Compound & Space group & experimental value & Functional & Calculated band gap [eV] \\
\hline
CuScS$_2$ & P3m1 & band gap = 2.05 eV (powder, diffuse reflection spectroscopy) & GW (G₀W₀@r2SCAN) & 1.72 \\